First-principles data

crystal	space group	observed	functional	cell volume per atom [Å^3/atom]
Al₂V₅TiC₄	P3m1, trigonal	-	PET-OMAD-S (machine-learned potential)	11.0
In6PSb5	Pmm2	-	r²SCAN	33.5
zircon-type dysprosium vanadate	-	volume 13.34 Å³/atom (diffraction)	PBEsol	13.2
zinc tantalate	C2, monoclinic	ZnTa2O6 (Pbcn): volume 11.32 Å³/atom (diffraction)	MACE-MPA-0 (machine-learned potential)	12.9